Simulation summary

| Crystal | Space group | System | Theory | Remark | Result | experiment |
|---|---|---|---|---|---|---|
| ZrNi7Si8 | Cmmm | - | GGA-PBE | doubtful: it includes the strain energy of another functional's geometry | formation energy -0.3 eV per atom | - |
| SnGeTe2 | P4/mmm, No. 123 | (001)-plane biaxial strain: +1% | r²SCAN | - | volume 30 Å³ per atom | - |
| CsCl-type TiRu | - | (001)-plane biaxial strain: -1.6% | r²SCAN | - | volume 14 Å³ per atom | unstrained TiRu (Pm-3m): volume 14.47 Å³/atom (diffraction) |
| In5AlN6 | P31m, No. 157 | - | vdW-DF-cx | doubtful: it includes the strain energy of another functional's geometry | formation energy -0.4 eV per atom | - |
| rhombohedral BiFeO3 | - | (0001)-plane biaxial strain: -4.5% | RPBE | not the ground state | calculated band gap 0.0 eV | - |
| hcp Re | P63/mmc, No. 194 | - | GGA-PBEsol | - | lowest optical phonon at the zone centre (negative if imaginary) 105.7 cm⁻¹ | - |
| W3Re | Pm-3n, No. 223 | - | GGA-PBEsol | - | lattice constant a 4.997 Å; density 19.64 g/cm³; mean distance to the nearest neighbour 2.572 Å; shortest distance from W to its first shell of neighbours 2.499 Å; longest distance from W to its first shell of neighbours 3.060 Å | W3Re (A15, Pm-3n): a = 5.018 Å (film) |
| Pb4SSe3 | Pm | at 6 GPa | rev-vdW-DF2 | - | lattice constant a 4.075 Å; lattice constant b 4.352 Å; lattice constant c 11.29 Å; density 9.104 g/cm³; mean distance to the nearest neighbour 2.785 Å; mean distance from the Pb site to its 3 nearest neighbours 2.916 Å | - |
| WReSe4 | P-6m2, No. 187 | at 2 gigapascals | PBE+D3(BJ) | - | density of states within about 0.2 eV of the Fermi level 0.527 states/eV per atom | - |
| WTi4C5 | R-3m, No. 166 | ε_[0001] = +1.2%, uniaxial | PET-OMat-S (machine-learned potential) | - | energy relative to the unstrained cell 1.762 meV/atom; uniaxial stress, positive in tension 4.711 GPa | - |
| NbWS2Se2 | - | atomically thin sheet | r²SCAN | doubtful | work function 5.9 eV | - |
| rock-salt NbC | Fm-3m | -2.4% biaxial strain in the (001) plane | DFT-LDA | - | lowest optical phonon at the zone centre (negative if imaginary) 513.0 cm⁻¹ | - |
| Ga5PSb4 | R3m, No. 160 | lattice fixed to that of In5PSb4 | PBE+D3 | doubtful | density of states within about 0.2 eV of the Fermi level 0.095 states/eV per atom | - |
| WSiC2 | R3m, No. 160 | - | GGA-PBEsol | - | volume 12 Å³ per atom | - |
| Zr3CN | R-3 | -1% biaxial strain in the (0001) plane | DFT-LDA | - | density of states within about 0.2 eV of the Fermi level 0.706 states/eV per atom | - |
| KBiPb2O6 | I-42m, No. 121 | - | r²SCAN | doubtful | volume 15 Å³ per atom | - |